How well do first-principles methods describe U2Co3Ge (P63/mmc)?

Lattice constant c: calculated: GGA-PBEsol 7.515 Å | expt.: 7.687 Å (polycrystal, powder X-ray diffraction)
Lattice constant a: calculated: GGA-PBEsol 5.085 Å | expt.: 5.203 Å (polycrystal, powder X-ray diffraction)